DFT results

Calculations on RuWO4 (I41md) with HSE06 yield a highest phonon frequency at q = 0 for the cell used in the calculation of 913.5 1/cm.

Calculations on ordered GaSe0.5S0.5 (R3m) (+2% biaxial strain in the (0001) plane) with r²SCAN+D3(BJ) yield an ε⊥ (normal to the (0001) plane) of -1.289 %.

Calculations on TaSe2H (R3m) with SOGGA11-X yield a calculated smallest direct gap of 4.280 eV.

Calculations on GePb2SiC3Sn (P1) with PET-OMat-S (machine-learned potential) yield a transverse acoustic velocity vT in polycrystalline form of 2.710 km s⁻¹ and a Debye temperature from elastic constants of 337.5 K.

With r2SCAN, we obtain for MgSc3Ru2 (P4/mmm) an atomic volume of 18.9 Å^3/atom.

With r2SCAN, we obtain for ordered In0.4Al0.6Sb (Imm2) (remark: without LO-TO splitting) a highest phonon wavenumber at q = 0 (without LO–TO splitting) of 311 1/cm.

With PBEsol, we obtain for HfNi2Cu (P4/mmm) an atomic volume of 13.1 Å^3/atom.

Calculations on Ti4AgZn (P4/mmm) with r²SCAN+D3(BJ) yield a near-Fermi-level density of states (DOS, window half-width ≈ 0.4 eV) of 0.702 states/eV per atom.

With PET-OMat-S (machine-learned potential), we obtain for Cu2HgPbS4 (I-42m) a compression modulus of 58 GPa.

With r2SCAN, we obtain for NaGaS2 (I4/mcm) an atomic volume of 21.9 Å^3/atom.

With r²SCAN+SOC, we obtain for Li2ThGeSe4 (P2/m) an atomic volume of 23.7 Å^3/atom.

With HSEsol, we obtain for zinc blende cadmium(II) selenide (F-43m) a calculated band gap of 1.34 eV. Experiment gives it a band gap of 1.7 eV (sphalerite, 300 K, direct).

Calculations on Ge2Si (Imm2) with GFN1-xTB (tight binding) yield an atomic volume of 23.5 Å^3/atom.

Calculations on Cd5HgSe4Te2 (P3m1) (+3% uniaxial strain along [11-20]) with M06-2X yield a calculated smallest direct gap of 2.890 eV.

With PBEsol, we obtain for CuNbO3 (C2/m) (+2.4% biaxial strain in the (001) plane, other dimensions held) (remark: doubtful) a ⟨ε∞⟩ of 6.356 and a n_avg (long-wavelength limit, mean over directions) of 2.521.

With r2SCAN, we obtain for CsCo2P2 (I4/mmm) (-1.6% uniaxial strain along [001]) a wavenumber of the lowest-lying optical phonon at the Brillouin zone centre (negative if imaginary) of 76.91 1/cm.

Calculations on ZnTe (F-43m) (+0.5% uniaxial strain along [111]) with PBEsol yield an atomic volume of 28.0 Å^3/atom. In experiments on unstrained ZnTe (F-43m), the volume is 28.22 Å³/atom (diffraction).

With LDA, we obtain for RhCu2In (P4/mmm) (+1.2% uniaxial strain along [001]) a calculated band gap of 0.00 eV.

With r²SCAN+rVV10, we obtain for Rb2K2Ag2AsP (Pm) an alloy formation enthalpy from the P21/m parent compounds RbKAgP and RbKAgAs of 0.600 meV per atom.

Calculations on MoRh2 (Cmcm) with PBEsol yield a near-Fermi-level density of states (DOS, window half-width ≈ 0.2 eV) of 0.884 states/eV per atom, a GH of 154.4 GPa, an E_VRH of 395.6 GPa, an unscreened plasma energy averaged over polarisation directions of 4.792 eV, a product of resistivity and electron mean free path, averaged over directions of 8.928 10⁻¹⁶ Ω m² and a Hill-averaged Poisson ratio of 0.281.

With PET-OMAD-S (machine-learned potential), we obtain for Ga5As4Sb (R3m) an atomic volume of 23.8 Å^3/atom.

Calculations on LiCuAl2Se4 (I-4) with PET-MAD-S 1.6 (machine-learned potential) yield a formation enthalpy of -1.01 eV/atom.

With AM05, we obtain for Cs3Rb3H3Br2Cl (Cm) an atomic volume of 37.6 Å^3/atom.

With BEEF-vdW, we obtain for CaS3 (Aea2) a formation enthalpy of -1.08 eV/atom.

With RPA@r²SCAN, we obtain for Mg3O2Se (Immm) a formation enthalpy of -2.19 eV/atom.

Calculations on Fe4Al3 (I4/mmm) (+1.5% uniaxial strain along [001]) with r2SCAN yield a cell parameter a of 3.013 Å, a c lattice constant of 19.71 Å, a density of 5.648 g/cc, a mean nearest-neighbour distance of 2.502 Å, a minimum distance from Fe to its nearest neighbors of 2.467 Å and a maximum first-shell Fe–neighbour separation r_max of 3.125 Å.

With r2SCAN, we obtain for ordered Hf0.5Ti1.5MoPt (I4mm) (+1.2% biaxial strain in the (110) plane) a wavenumber of the lowest-lying optical phonon at the Brillouin zone centre (negative if imaginary) of 66.08 1/cm.

With HSE06, we obtain for AgAl7 (P2/m) a wavenumber of the lowest-lying optical phonon at the Brillouin zone centre (negative if imaginary) of 70.57 1/cm.

With RPA@r²SCAN, we obtain for KSrSCl (R3m) a formation enthalpy of -2.29 eV/atom.

With DD-r²SCANH+SOC, we obtain for BaMgAsBr (P4/nmm) (+2% biaxial strain in the (110) plane) a calculated band gap of 2.36 eV.

With PBEsol, we obtain for TiCr2 (Fd-3m) (+1.5% biaxial strain in the (001) plane) (remark: without LO-TO splitting) a highest phonon wavenumber at q = 0 (without LO–TO splitting) of 413 1/cm.

Calculations on HfRh4Zn2Ga (P4/mmm) with HSE06 (remark: without LO-TO splitting) yield a highest phonon wavenumber at q = 0 (without LO–TO splitting) of 242 1/cm.